TaNb2N (Cmmm), at the lattice parameters of TaCr2N by HSE06 (remark: without LO-TO splitting) => top zone-centre optical mode 854 1/cm
ScZrRuRh (F-43m) by MACE-MPA-0 (machine-learned potential) => lowest zone-center optical phonon frequency (negative if imaginary) 160.1 1/cm
Ga3AlSbP3 (Pm) by r2SCAN => lowest zone-center optical phonon frequency (negative if imaginary) 50.93 1/cm
TaW2 (Fd-3m) by r2SCAN => calculated bandgap 0.0 eV
KSrCO3F (P-6m2), -3% biaxial strain in the (0001) plane by GW (G0W0 from PBE) => calculated bandgap 6.8 eV [measured: unstrained KSrCO3F (P-6m2): optical gap 6.36 eV (single crystal, UV transmission cut-off wavelength)]
LaGaSe2 (P21), pressurized to 2 GPa by HSE06 => calculated direct band gap 1.241 eV
chalcopyrite CdSnP2, under +1.5% shear between [110] and [001] by HSE06 (remark: without LO-TO splitting) => top zone-centre optical mode 353 1/cm
YbPdAg4 (F-43m), at the lattice parameters of YbPdCu4 by PBEsol => lowest zone-center optical phonon frequency (negative if imaginary) -48.69 1/cm
NaCuS (P63/mmc) by vdW-DF-cx => volume per atom 18 A^3/atom
In2TaNbO8 (P2), (010) in-plane biaxial strain of -0.75% by r2SCAN => calculated bandgap 4.0 eV
LuNbO4 (P21/c) by AM05 (remark: doubtful) => electron band mass 0.65 m₀
WMo2C3 (Amm2) by r²SCAN+rVV10 => D(E) averaged from about 0.2 eV below to about 0.2 eV above EF 0.177 states/eV per atom